compound; symmetry; case; method; remark; result; observed
SnPbSi2O8; Cmm2; on the lattice of SnGeSi2O8; DD-RSH-CAM; -; calculated band gap Eg 5.25 eV; -
LaCoNiP2; I-4m2; -1% biaxial strain in the (001) plane; PET-OMat-S (machine-learned potential); -; lowest optical phonon frequency at Γ (imaginary shown as negative) 110.9 cm^-1; -
BaSr2Zn; P4/mmm; -; PBEsol; -; "electronic DOS in a window of about ±0.2 eV centered on the Fermi energy 1.175 states/eV per atom; mean Fermi speed 3.085 10⁵ m/s; shear modulus (VRH average) 10.60 GPa; modulus of elasticity (Hill average) 25.92 GPa; elastic stiffness constant C11 35.73 GPa; elastic stiffness constant C12 3.74 GPa"; -
HfPtO4; I41md; on the lattice of GePtO4; MS-B86bl; -; calculated band gap Eg 1.78 eV; -
CaHfSe3; P-1; -; HSE06; -; calculated band gap Eg 1.09 eV; -
TiO2(B); C2/m; -; PBEsol; -; atomic volume 11.8 Å³/atom; TiO2 (P42/mnm): volume = 10.41 Å³/atom (diffraction)
Ti2Se; P63/mmc; -3.6% biaxial strain in the (0001) plane, other dimensions held; HSE06; -; lowest optical phonon frequency at Γ (imaginary shown as negative) 109.0 cm^-1; -
Be2Cd2STe3; P-4m2; -; PBEsol+D3; -; me* 0.14 mₑ; -
Pb2MgS3; P-3m1; -; r2SCAN; -; harmonic mean of the directional hole effective masses 0.254 mₑ; -
CaScTaIr2; I-4m2; -; OFR2; -; electronic DOS in a window of about ±0.2 eV centered on the Fermi energy 0.709 states/eV per atom; -
Sn2Pb2CGe3; Pmm2; -; LDA; -; "electronic DOS in a window of about ±0.2 eV centered on the Fermi energy 0.142 states/eV per atom; shear modulus (VRH average) 32.99 GPa; modulus of elasticity (Hill average) 83.97 GPa; VRH Poisson's ratio 0.273; polycrystalline longitudinal elastic wave velocity vl 3.784 km/s; aggregate shear-wave velocity VS 2.116 km/s"; -
krypton; Pm-3n; -; optPBE-vdW; -; calculated band gap Eg 6.85 eV; Kr (Fm-3m): optical gap = 10.17 eV (n=1 exciton in vacuum-ultraviolet absorption)
KAlSiO4; I-4; -; LDA; -; formation energy per atom -3.16 eV per atom; KAlSiO4 (kaliophilite): formation enthalpy = -2124.7 kJ/mol (298.15 K)
Al2SbBi; I-42d; -; PET-MAD-S 1.6 (machine-learned potential); -; "lattice thermal conductivity (κxx + κyy + κzz)/3 at 300 K 17.80 W/mK; lattice thermal conductivity perpendicular to the c axis at 300 K 18.02 W/mK; κL along the c axis at 300 K 17.36 W/mK; κl,avg (300 K, no isotope scattering) 17.92 W/mK"; -
NbIrCo2; P4/mmm; -0.8% biaxial strain in the (110) plane; r2SCAN; -; atomic volume 12.7 Å³/atom; -
Ag2FePbS4; Fmm2; -; vdW-DF-C09; doubtful: it includes the strain energy of another functional's geometry; formation energy per atom -0.29 eV per atom; -
aluminum phosphide; P42/mnm; -1.5% uniaxial strain along [001]; evGW@r2SCAN; -; calculated minimum direct band gap 3.147 eV; unstrained AlP (zincblende, F-43m): smallest direct gap = 3.62 eV (298 K)
Y2S; P63mc; -; PBEsol; -; c-axis resistivity scaling figure of merit (ρ0λ) 25.70 10⁻¹⁶ Ω m²; -
Cd2HgSeTe2; Imm2; -; revTPSS; doubtful: the gap is so narrow that the bands may be inverted; me* 0.03 mₑ; -
RuHCl6; C2/m; at 2 GPa; r2SCAN+rVV10; -; atomic volume 20.1 Å³/atom; -
Sr2ZrTiO6; C2/m; +1.6% biaxial strain in the (001) plane; r2SCAN; without LO-TO splitting; highest Γ-point phonon frequency 798 cm^-1; -
MnRhTe; F-43m; -; TM; -; "electronic DOS in a window of about ±0.2 eV centered on the Fermi energy 0.405 states/eV per atom; mean Fermi speed 5.253 10⁵ m/s; spin polarization ratio near the Fermi energy 86.10 %; largest atomic spin magnetic moment 3.800 Bohr magnetons"; -
In2Ga2N3As; Pmm2; +3.6% biaxial strain in the (010) plane, other dimensions held; HSE03; -; calculated band gap Eg 0.00 eV; -
Mg3Hg3Se2S4; Cm; -; HSE06; -; lowest optical phonon frequency at Γ (imaginary shown as negative) 28.52 cm^-1; -
Ag3AsSe4; P-43m; -; MS2; doubtful; electronic DOS in a window of about ±0.2 eV centered on the Fermi energy 0.400 states/eV per atom; -
MoVS4; P2/m; -; rVV10; -; "mass density 4.234 g/cm³; average nearest-neighbor distance ⟨dNN⟩ 2.393 Å; a 5.622 Å; lattice parameter b 3.244 Å; lattice constant c 5.916 Å; interaxial angle β in the conventional cell 90.03 degrees"; -
LaRhPt; Imma; -; PBEsol; -; bulk modulus 161 GPa; -
CsCl-type H4NF; -; +4.5% shear strain between [110] and [001]; r2SCAN; -; calculated band gap Eg 7.33 eV; -
Cd6ZnS7; R3m; -; HSE06; -; calculated minimum direct band gap 2.163 eV; -
NbV2In3; C2/m; -; LDA; -; calculated band gap Eg 0.00 eV; -
LaCu2Al; R-3m; -; PET-MAD-S 1.6 (machine-learned potential); without LO-TO splitting; highest Γ-point phonon frequency 305 cm^-1; -
BaAuGe3; I4mm; -; r2SCAN; -; "electronic DOS in a window of about ±0.4 eV centered on the Fermi energy 0.248 states/eV per atom; ω_max(Γ) of the simulation cell 198.0 cm^-1"; -